DFT results

Q: What does HSE06 hybrid DFT give for HN3Th2 (P3m1)?
A: The volume is 14.2 Å³/atom.

Q: What does r2SCAN+rVV10 give for Cu5K2Te5 (Cmcm)?
A: The volume is 25.1 Å³/atom.

Task: estimate the r2SCAN meta-GGA result for Cu4Se3Tl (P4/mmm).
Answer: volume 19.4 Å³/atom

Task: estimate the rev-vdW-DF2 result for SbTe5 (P2/m).
Answer: volume 32.5 Å³/atom

Task: estimate the r2SCAN meta-GGA result for Bi2FeY6 (P-62m).
Answer: volume 28.5 Å³/atom

Q: What does r2SCAN+U give for CoNa2O7V2 (P-421m)?
A: The volume is 14.4 Å³/atom.

Task: estimate the HSE06 hybrid DFT result for 4H-SiC (P63mc).
Answer: volume 10.3 Å³/atom
Experiment gives SiC (R3m) a volume of 10.33 Å³/atom (diffraction).

Task: estimate the r2SCANh result for SiTeS (C2/m).
Answer: volume 33.1 Å³/atom